Simulation summary

CaB2O4 (space group Pbcn) by r²SCAN -> average volume per atom 11 Å^3/atom [expt.: volume 10.98 Å³/atom (diffraction)]
titanium manganese carbide TiMn₂C₂ (space group P3̄m1) by r²SCAN -> average volume per atom 10 Å^3/atom
mercury rhenium oxide HgReO₃ (space group P4mm) by r2SCAN+rVV10 -> average volume per atom 15 Å^3/atom
Ge₂S₃ (space group Cmcm) by r2SCAN+rVV10 -> average volume per atom 24 Å^3/atom
hafnium molybdenum oxide HfMoO₄ (space group P4̄m2) by r2SCAN+U -> average volume per atom 11 Å^3/atom
nickel iron chloride NiFe₂Cl₆ (space group P3̄m1) by r2SCAN+U+rVV10 -> average volume per atom 21 Å^3/atom
scandium germanide Sc₂Ge₅ (space group Cmcm) by r²SCAN -> average volume per atom 20 Å^3/atom
SnGe2O5 (space group P21/c) by r2SCAN+rVV10 -> average volume per atom 11 Å^3/atom
GeTaWS₇ (space group Pm) by r2SCAN+rVV10 -> average volume per atom 21 Å^3/atom
Ti2Mn3Al (space group P63/mmc) by GGA-PBEsol -> average volume per atom 13 Å^3/atom
ordered ScAs₀.₅P₀.₅ (space group R3̄m) by r²SCAN -> average volume per atom 20 Å^3/atom
silver aluminum oxide AgAl₃O₅ (space group P2₁/c) by r²SCAN -> average volume per atom 10 Å^3/atom
zirconium niobium oxide ZrNbO₄ (space group C2/m) by HSE -> average volume per atom 12 Å^3/atom
GeS₃ (space group P2₁/c) by r2SCAN+rVV10 -> average volume per atom 26 Å^3/atom
gallium molybdenum oxide Ga₃MoO₆ (space group Ia3̄) by r²SCAN -> average volume per atom 11 Å^3/atom
barium cuprate (BaCuO₂) (space group Pnma) by HSE -> average volume per atom 16 Å^3/atom
AsF₆B (space group P2₁) by r2SCAN+rVV10 -> average volume per atom 14 Å^3/atom
Ga2HfO5 (space group Cc) by r²SCAN -> average volume per atom 10 Å^3/atom
CrP₂O₇ (space group P1̄) by r2SCAN+U -> average volume per atom 12 Å^3/atom
iron niobium telluride FeNbTe₂ (space group Pmna) by r2SCAN+rVV10 -> average volume per atom 24 Å^3/atom [expt.: volume 22.38 Å³/atom (diffraction)]
nickel molybdenum nitride Ni₃Mo₂N₄ (space group P3̄1m) by r²SCAN -> average volume per atom 10 Å^3/atom
intermetallic Ta₂W₃Mo₂ (space group R3̄m) by r²SCAN -> average volume per atom 16 Å^3/atom
copper aluminum arsenide Cu₃AlAs₂ (space group Cm) by r2SCAN+rVV10 -> average volume per atom 16 Å^3/atom
V₂OCl₄ (space group P2₁/m) by r2SCAN+U+rVV10 -> average volume per atom 20 Å^3/atom